Task: estimate the derived from displacements and Berry phases for the dielectric response (r2SCAN+U) result for potassium ferrite (Pna2_1, No. 33).
Answer: average frequency of the IR-active modes 184 1/cm

Q: What does r2SCAN+rVV10 give for Zn2AlAsSe2 (Cmc2_1, No. 36)?
A: The shear modulus G is 33 GPa and the modulus of elasticity in tension is 85 GPa.

Task: estimate the r2SCANh result for NaAsP2S6 (P1).
Answer: volume per atom 24.3 A^3/atom

Task: estimate the r2SCAN+rVV10 result for a (20-1)-oriented surface of Te3Se3 (Cm, No. 8).
Answer: surface energy 0.15 J m⁻²

Q: What does DFT (r2SCAN) give for a (001)-oriented surface of ZrHgTl6 (P4mm, No. 99)?
A: The surface energy is 0.23 J m⁻².

Task: estimate the DFT (r2SCAN) result for ZnGa2GeN4 (Pc, No. 7).
Answer: bulk elastic modulus 192 GPa

Task: estimate the DFT (r2SCAN) result for Cs2ZrTe3 (P2_1/c, No. 14).
Answer: bulk elastic modulus 15 GPa

Experimentally, PbTeO3 (C2/c) has a volume of 17.79 Å³/atom (diffraction).
Q: What does DFT (r2SCAN) give for tetragonal lead tellurite?
A: The volume per atom is 17.2 A^3/atom.

Task: estimate the DFT (r2SCAN) result for LiTi2CO2 (P-3m1).
Answer: mass density 4.31 g/cm³, energy above the convex hull of competing phases -14 meV atom⁻¹, cohesive energy 6.32 eV per atom and DOS at the Fermi level 0.20 per eV per atom

Task: estimate the r2SCAN+rVV10 result for Mo2SiSe2S4 (P-3m1, No. 164).
Answer: shear modulus G 36 GPa and modulus of elasticity in tension 87 GPa

Task: estimate the Boltzmann equation in PET-MAD, on a structure that the potential relaxed and DFT didn't result for YAl3O6 (C2/m, No. 12) (temperature: 300, grain: 20).
Answer: ratio of coherences' conductivity κ_C to total lattice thermal conductivity at 300 K (Boltzmann equation, machine-learned force field) 4.50 %, four-phonon scattering fraction for heat-carrying phonons at 300 K (BTE, MLIP) 3.2 %, mean free path above which phonons carry half of the heat at 300 K (Boltzmann transport, machine-learned potential) 14.4 nm, lattice thermal conductivity κ_a at 300 K (Boltzmann transport, ML potential) 12.51 W/mK, lattice thermal conductivity along the b axis at 300 K from the Boltzmann transport equation with a machine-learning potential 13.66 W/mK and lattice thermal conductivity along [001] at 300 K obtained by solving the BTE with MLIP force constants 11.00 W/mK

Q: What does DFT (r2SCAN) give for cubic perovskite potassium bismuthate (Pm-3m, No. 221)?
A: The degree of current spin polarization (negative when minority-spin dominated) is 0.00 %, the smallest unscreened plasma frequency for any polarisation direction is 2.52 eV, the largest principal value of the plasma frequency tensor is 2.52 eV, the ρλ product is 34.7 10⁻¹⁶ Ω m², the best-axis resistivity scaling figure of merit ρ_0 × λ is 34.7 10⁻¹⁶ Ω m² and the ρλ figure of merit along the least favorable axis is 34.7 10⁻¹⁶ Ω m².

Task: estimate the r2SCAN+rVV10 result for Na3TaSeS3 (R3c, No. 161).
Answer: bulk elastic modulus 24 GPa

Q: What does DFT (r2SCAN) give for a (01-11)-oriented surface of Mg6Sn2Sb (P-3m1, No. 164)?
A: The electron work function is 2.76 eV.

Experiment gives SrB2O4 (Pbcn) a refractive index of 1.66 (powder, at 589 nm, greatest principal value, grain immersion).
Q: What does r2SCAN0, of the electrons alone, at long wavelengths give for strontium metaborate (Pccn, No. 56)?
A: The RI is 1.610 and the refractive index anisotropy (Δn) is 0.087.

Task: estimate the r2SCAN+rVV10 result for CsSmHgTe3 (Cmcm, No. 63).
Answer: mass density 6.39 g/cm³ and energy above the convex hull of competing phases -31 meV atom⁻¹